First-principles data

| Compound | Space group | Case | Functional | Result | experiment |
|---|---|---|---|---|---|
| Al<sub>3</sub>InAsSb<sub>3</sub> | #8 | at 2 GPa | HSE06 hybrid DFT | unit cell dimension a 14.21 angstrom; b-axis length 4.291 angstrom; unit cell dimension c 7.444 angstrom; theoretical density 4.725 g cm⁻³; mean NN distance 2.570 angstrom; shortest As–X distance (X in the first shell) 2.456 angstrom | - |
| Ag<sub>3</sub>Rb<sub>3</sub>Sb<sub>2</sub> | #166 | - | GGA-PBEsol | single-crystal elastic constant C13 12.95 GPa; single-crystal elastic constant C33 37.03 GPa; single-crystal elastic constant C44 10.42 GPa; ν (Hill average) 0.303; polycrystalline longitudinal sound velocity 2.464 km s⁻¹; S-wave velocity of the polycrystalline material 1.309 km s⁻¹ | - |
| GaCuYCa | #216 | - | WC | mean density of states in a window of roughly ±0.2 eV centred on E<sub>F</sub> 0.607 states/eV per atom; Fermi-surface average of v<sub>F</sub> 4.665 10⁵ m/s | - |
| RuPtCuAl3 | I4/mmm, tetragonal | - | HSE06 hybrid DFT | S-wave velocity of the polycrystalline material 3.349 km s⁻¹; Debye characteristic temperature from elastic data 467.1 K | - |
| IrV | #221 | - | WC | atomic volume 14 Å^3/atom | IrV (P4/mmm): volume = 13.79 Å³/atom (diffraction) |
| ZnAg<sub>4</sub>La | #65 | - | r2SCAN meta-GGA | calculated E<sub>gap</sub> 0.0 eV | - |
| RbFr<sub>2</sub>H<sub>3</sub> | #139 | -3% (100) biaxial strain | SG4 | energy relative to the unstrained structure 4.198 meV per atom; average in-plane stress (σ<sub>xx</sub> + σ<sub>yy</sub>)/2 (tensile > 0) -0.720 GPa | - |
| L12 Ni3Sn | Pm-3m | - | HSE06 hybrid DFT | formation energy from the elements -0.2 eV/atom | Ni3Sn (MgCd3 type, P63/mmc): formation enthalpy = -24.6 kcal/mol (298 K) |